Computed values

[PET-OMat-S (machine-learned potential)] HfTiN2 [P4/mmm] (remark: without LO-TO splitting): ω_max(Γ) = 533 cm-1
[DFT-r2SCAN] ScTaO4 [P-4m2, no. 115] (remark: without LO-TO splitting): ω_max(Γ) = 692 cm-1
[PET-OMAD-S (machine-learned potential)] alpha-WSi2, -2.25% uniaxial strain along [100], other dimensions held (remark: without LO-TO splitting): ω_max(Γ) = 430 cm-1; vs measured: WSi2 (I4/mmm): highest zone-centre phonon 450 cm⁻¹ (film, Raman scattering)
[DFT-PBE] tetragonal PbTiO3 (remark: doubtful: it relaxed to a cell whose proportions differ from the given one's by over 8%; without LO-TO splitting): ω_max(Γ) = 748 cm-1; vs measured: highest zone-centre phonon 626.8 cm⁻¹ (tetragonal perovskite, ceramic, 300 K, unpolarised Raman)
[SevenNet-0 (machine-learned potential)] Cu2InAlO4 [C2/m] (remark: without LO-TO splitting): ω_max(Γ) = 671 cm-1
[DFT (LDA)] Mg2ZnO3 [I4/mmm, no. 139], -1.6% uniaxial strain along [100] (remark: without LO-TO splitting): ω_max(Γ) = 571 cm-1
[DFT (LDA)] MnPd [Pm-3m, no. 221] (remark: not the ground state; without LO-TO splitting): ω_max(Γ) = 216 cm-1
[PBEsol+D3] monoclinic InSe [C2/m, no. 12], at 0.5 GPa (remark: doubtful: this method may have relaxed the cell to another structure than the given one; without LO-TO splitting): ω_max(Γ) = 220 cm-1; vs measured: InSe (gamma (layered), R3m) at ambient pressure: highest zone-centre phonon 227 cm⁻¹ (Raman)
[PET-MAD-S 1.6+D3(BJ) (machine-learned potential)] Sb2STe2 [R3m], +0.5% biaxial strain in the (0001) plane (remark: without LO-TO splitting): ω_max(Γ) = 232 cm-1
[DFT (LDA)] InGaSe2 [R3m], +1% biaxial strain in the (0001) plane (remark: without LO-TO splitting): ω_max(Γ) = 267 cm-1
[PET-OMAD-S (machine-learned potential)] B3PAsSb [P3m1, no. 156] (remark: without LO-TO splitting): ω_max(Γ) = 742 cm-1
[DFT-PBEsol] NiAs-type NiTe [P63/mmc], -1% biaxial strain in the (0001) plane (remark: without LO-TO splitting): ω_max(Γ) = 207 cm-1
[DFT-PBEsol] HfO2 [P4_2/nmc, no. 137], -3% biaxial strain in the (001) plane (remark: without LO-TO splitting): ω_max(Γ) = 738 cm-1; vs measured: unstrained HfO2 (P21/c): highest zone-centre phonon 773 cm⁻¹ (Raman scattering)
[EAM (force field)] Ni3Au [R-3m, no. 166] (remark: without LO-TO splitting): ω_max(Γ) = 275 cm-1
[DFT-PBEsol] NbP [I4_1md, no. 109], -1.5% biaxial strain in the (110) plane (remark: without LO-TO splitting): ω_max(Γ) = 406 cm-1; vs measured: unstrained NbP (non-centrosymmetric body-centred tetragonal (NbAs type), I41md): highest zone-centre phonon 389.2 cm⁻¹ (single crystal, 300 K, polarized micro-Raman)
[DFT-r2SCAN] ZrN [P63/mmc], -0.5% biaxial strain in the (11-20) plane (remark: without LO-TO splitting): ω_max(Γ) = 632 cm-1
[PET-OMat-S (machine-learned potential)] PtNi3SiGe3 [Pm, no. 6] (remark: without LO-TO splitting): ω_max(Γ) = 375 cm-1
[revTPSS] NbMo [Pm-3m, no. 221] (remark: without LO-TO splitting): ω_max(Γ) = 263 cm-1
[DFT-r2SCAN] zinc-blende HgSe, at 2 GPa (remark: without LO-TO splitting): ω_max(Γ) = 127 cm-1; vs measured: HgSe (F-43m) at ambient pressure: highest zone-centre phonon 133 cm⁻¹ (90 K, Raman scattering)
[DFT-PBEsol] Al2Te3 [R3] (remark: without LO-TO splitting): ω_max(Γ) = 393 cm-1
[DFT-r2SCAN] B1 ScN (remark: without LO-TO splitting): ω_max(Γ) = 307 cm-1; vs measured: ScN (Fm-3m): highest zone-centre phonon 340.7 cm⁻¹ (film, spectroscopic ellipsometry)
[DFT-PBEsol] GeO2 [I4_1/amd, no. 141] (remark: without LO-TO splitting): ω_max(Γ) = 797 cm-1; vs measured: GeO2 (rutile, P42/mnm): highest zone-centre phonon 870 cm⁻¹ (B2g Raman)
[DFT-PBEsol] Ti2CN [P4/mmm], -1.6% uniaxial strain along [100] (remark: without LO-TO splitting): ω_max(Γ) = 617 cm-1
[PET-OMAD-S (machine-learned potential)] ordered Ba0.5Sr0.5TiO3 [P4mm, no. 99] (remark: without LO-TO splitting): ω_max(Γ) = 743 cm-1